Computed values

crystal	space group	case	expt.	method	result
Ag2Te3Mo3O16	C2	-	band gap = 2.85 eV	HSE06	calculated energy gap 3.30 eV
LaSe2	Immm	-	LaSe2 (P21/c): band gap = 1.06 eV (film, optical transmission)	r2SCAN0+SOC	calculated energy gap 2.75 eV
tetragonal V2Cr3	I4/mmm, #139	+1% biaxial strain in the (110) plane	-	MS0	DOS within ~0.2 eV of EF 0.667 states/eV per atom; ΔE vs. the undeformed cell 2.528 meV per atom; mean in-plane normal stress in the tension-positive convention 3.265 GPa
Ta2Nb2GeSi	P4mm	on the lattice of Ta2Zr2GeSi	-	r²SCAN	DOS within ~0.2 eV of EF 0.510 states/eV per atom
KMgSb	P4/nmm	-	-	HSE06	calculated energy gap 1.87 eV
trigonal MgAs2O6	P-31m, #162	-2.4% uniaxial strain along [11-20], other dimensions held	-	SevenNet-l3i5 (machine-learned potential)	ΔE vs. the undeformed cell 6.162 meV per atom; stress along the uniaxial loading direction (positive for tension) -8.098 GPa
tetragonal Ga3BP4	P-4m2, #115	-	-	LDA	minimum optical phonon frequency ω_min at the Γ point (imaginary modes negative) 83.99 cm⁻¹
AgAsSe	Pnma	-	-	PET-MAD-S 1.6 (machine-learned potential)	volume per atom 25.7 Å³/atom
rhombohedral PdF3	R-3c, #167	+1.8% shear strain between [1-100] and [11-20]	-	HSE06	calculated energy gap 0.00 eV
1T-HfS2	P-3m1, #164	+1% biaxial strain in the (0001) plane	unstrained HfS2 (P-3m1): band gap = 1.96 eV	B3PW91	calculated energy gap 2.41 eV
CsLuSeTe	R3m	-	-	PET-OMat-S (machine-learned potential)	K0 31 GPa
tetragonal LaZr2Ir2	I4/mmm, #139	on the lattice of LaTa2Ir2	-	vdW-DF2	DOS within ~0.2 eV of EF 0.753 states/eV per atom
WTaC2	Pmm2	-	-	HSE06	calculated energy gap 0.00 eV
rhombohedral SnS2	R-3m, #166	-1.6% biaxial strain in the (0001) plane	-	rVV10	volume per atom 23.2 Å³/atom
monoclinic C2H2O4	P2_1/c, #14	at 1 GPa	-	r2SCAN+D3(BJ)	maximum distance from O to its first-shell neighbors 1.222 Å; change in cell volume -4.571 %
ZnSe	-	at 0.5 GPa	ZnSe (F-43m) at ambient pressure: band gap = 2.6 eV (300 K)	HLE16	calculated min. direct gap 2.655 eV
hexagonal LaLuNi6Cu4	P6/mmm, #191	-	-	MACE-MPA-0 (machine-learned potential)	formation energy per atom -0.27 eV/atom
cubic Sr8RuIr3	Pm-3m, #221	-	-	r²SCAN	cell parameter a 7.221 Å; crystal density 6.080 g/cc; average nearest-neighbor distance 3.125 Å; smallest first-neighbour distance of ruthenium 3.135 Å; maximum distance from Ru to its first-shell neighbors 3.135 Å
monoclinic TiSnS2Se2	C2, #5	-	-	PBEsol+DMFT	calculated energy gap 0.94 eV
Pt4Pd6LiCu	I4/mmm	-	-	LDA	DOS within ~0.4 eV of EF 1.302 states/eV per atom
hexagonal Hf2Nb2Al3	P6/mmm, #191	on the lattice of Hf2Zr2Al3	-	GGA-PBEsol	phonon-limited in-plane resistivity ρab at 300 K 99.51 micro-ohm cm; phonon contribution to the c-axis resistivity at 300 K 76.21 micro-ohm cm; electron-phonon mass enhancement parameter λ 0.985; electron mean free path at 300 K 1.975 nm
rhombohedral KSbF6	R-3, #148	-	-	GGA-PBEsol	me* 0.85 m0
trigonal NaTlS	P3m1, #156	-	-	PBEsol+D3	formation energy per atom -0.78 eV/atom
cubic CaCd3O4	Pm-3m, #221	-	-	r²SCAN	crystal density 6.952 g/cc; average nearest-neighbor distance 2.362 Å; cell parameter a 4.724 Å; average of the 6 shortest interatomic distances from the Ca site 2.362 Å
monoclinic Ba2Sn3O8	C2/m, #12	-	-	r2SCAN+D3(BJ)-ATM	formation energy per atom -2.32 eV/atom
monoclinic Al2S2Te	C2/m, #12	-	-	rVV10	reciprocal of the direction-averaged inverse hole effective mass 0.354 m0; Voigt–Reuss–Hill shear modulus 15.40 GPa; modulus of elasticity (Hill average) 39.18 GPa; ω_max(Γ) of the simulation cell 452.4 cm⁻¹; VRH Poisson's ratio 0.272
rocksalt HfN	Fm-3m, #225	+2% biaxial strain in the (111) plane	unstrained HfN (Fm-3m): volume = 11.53 Å³/atom (diffraction)	LDA	volume per atom 11.4 Å³/atom
tetragonal TiGe	P4/mmm, #123	-	-	rev-vdW-DF2	calculated energy gap 0.00 eV
BaRh	P63/mmc	-	-	GGA-PBEsol	Debye temperature from elastic wave velocities 167.8 K
InGa5P5Sb	P3m1	+2.4% biaxial strain in the (0001) plane, other dimensions held	-	GGA-PBEsol	minimum optical phonon frequency ω_min at the Γ point (imaginary modes negative) 36.23 cm⁻¹
Fr2CsK3Br6	C2/m	-	-	GGA-PBEsol	reciprocal of the direction-averaged inverse hole effective mass 1.314 m0; Voigt–Reuss–Hill shear modulus 6.45 GPa; modulus of elasticity (Hill average) 16.67 GPa; ω_max(Γ) of the simulation cell 114.1 cm⁻¹; ΔH_mix relative to FrKBr2 (R-3m) and CsKBr2 (R-3m) 0.352 meV per atom; VRH Poisson's ratio 0.293
orthorhombic La2PtAuZn4	Amm2, #38	-	-	SevenNet-l3i5 (machine-learned potential)	formation energy per atom -0.65 eV/atom